Simulation summary

tetragonal PbTe2 in I4/mcm by LDA+SOC → DOS near E_F (about ±0.2 eV) 0.200 states/eV per atom
trigonal Rh5Co7 in P3m1 by LDA (remark: doubtful: it includes the strain energy of another functional's geometry) → heat of formation 0.10 eV per atom
La2P in I4/mmm by LAK → DOS near E_F (about ±0.2 eV) 1.126 states/eV per atom
CsVAs2S7 in C2 by r²SCAN → maximum spin magnetic moment on a single atom 1.814 μB
monoclinic Ag2SrCaMg2Si2N6 in C2 by DD-r2SCANH → computed E_g 2.81 eV
cubic MgMn3Te4 in P-43m by PBEsol (remark: not the ground state) → lowest Γ-point phonon frequency excluding acoustic modes (imaginary reported as negative) 39.55 cm⁻¹
trigonal Hf10In6N in P-31m by PET-OMat-S (machine-learned potential) (remark: without LO-TO splitting) → highest phonon wavenumber at q = 0 (without LO–TO splitting) 369 cm⁻¹
monoclinic Pb5SSe4 in C2/m by HSE06 → V/N 28.8 Å³ per atom
Ru3PtNiAl5 in P4mm by OFR2 → DOS near E_F (about ±0.2 eV) 0.420 states/eV per atom
triclinic Pb4Cd2O4BrCl3 in P1, +1.5% biaxial strain in the (010) plane by HSE06 → electron effective mass m* 0.46 m_0
ZnAl4Sb4Te in R3m by PET-OMAD-S (machine-learned potential) → heat of formation -0.17 eV per atom
BaAl2ZrO6 in P21/c, +1.2% biaxial strain in the (001) plane by MACE-MPA-0 (machine-learned potential) → V/N 14.4 Å³ per atom
tetragonal ScO2 in P42/mnm by HSE06 → V/N 12.6 Å³ per atom
orthorhombic Mg2AgF5 in Cmcm, -2% biaxial strain in the (001) plane by HISS+SOC → computed E_g 5.28 eV
orthorhombic V4CdO10 in Amm2 by r²SCAN → heat of formation -2.35 eV per atom
tetragonal HfFeRhIn in P42/mmc by SOGGA (remark: doubtful: it includes the strain energy of another functional's geometry) → energy per atom referenced to the F-43m atomic arrangement -0.992 meV atom⁻¹
SrCaPd2O6 in Amm2 by PBEsol → electron effective mass m* 1.09 m_0
triclinic C11H20N2Se3 in P1 by rVV10 → heat of formation -0.09 eV per atom
rhombohedral Cu4Co8Sn3Si in R-3m by PBEsol → V/N 12.0 Å³ per atom
tetragonal Rb2NaNbO4 in I-42m by HSE06 → electron effective mass m* 0.61 m_0
VSn2PtS8 in P-3m1, spins ferromagnetic by LDA → magnetic moment per atom 0.08 μB/atom
trigonal PbMn2S6 in P-31m by PBEsol (remark: not the ground state) → single-crystal elastic constant C13 47.10 GPa, single-crystal elastic constant C33 56.18 GPa, single-crystal elastic constant C44 21.83 GPa, maximum spin magnetic moment on a single atom 2.353 μB, ν_VRH 0.337, longitudinal wave velocity of the polycrystalline aggregate 4.278 km s⁻¹
tetragonal CsRbAg2Br6 in P4/mmm, P4/mmm order with 33% unlike pairs by PET-OMat-S (machine-learned potential) (remark: doubtful: the cells may differ in a second way, such as a distortion that only some of them made, so their differences needn't come from the stated change) → energy per atom referenced to the I-4m2 atomic arrangement 6.514 meV atom⁻¹
triclinic C4H5NO4S in P-1 by rVV10 → V/N 9.9 Å³ per atom [lab value: volume = 10.29 Å³/atom (150 K, diffraction)]
cubic GaN, -1.6% uniaxial strain along [110] by CAM-B3LYP → V/N 11.3 Å³ per atom [lab value: unstrained GaN (P63mc): volume = 11.52 Å³/atom (diffraction)]
RuBi2 in Fm-3m by PBEsol (remark: without LO-TO splitting) → highest phonon wavenumber at q = 0 (without LO–TO splitting) 142 cm⁻¹
orthorhombic Ge3Si3C2 in Pmm2 by WC → DOS near E_F (about ±0.2 eV) 0.048 states/eV per atom
trigonal CdZn5SSe5 in P3m1 by LDA → computed E_g 1.04 eV
Ni8N in Fm-3m, spins alternating (001) planes by PBEsol → magnetic moment per atom 0.25 μB/atom
monoclinic AlPO4 in P21 by TPSS (remark: doubtful: it includes the strain energy of another functional's geometry) → energy relative to the P6422 phase -9.73 meV atom⁻¹
tetragonal YCr2Si2 in I4/mmm by SCAN (remark: doubtful: it includes the strain energy of another functional's geometry) → heat of formation -0.64 eV per atom
tetragonal BaCrS2 in P4/nmm, spins up-up-down-down by PBEsol+SOC → magnetic moment per atom 0.00 μB/atom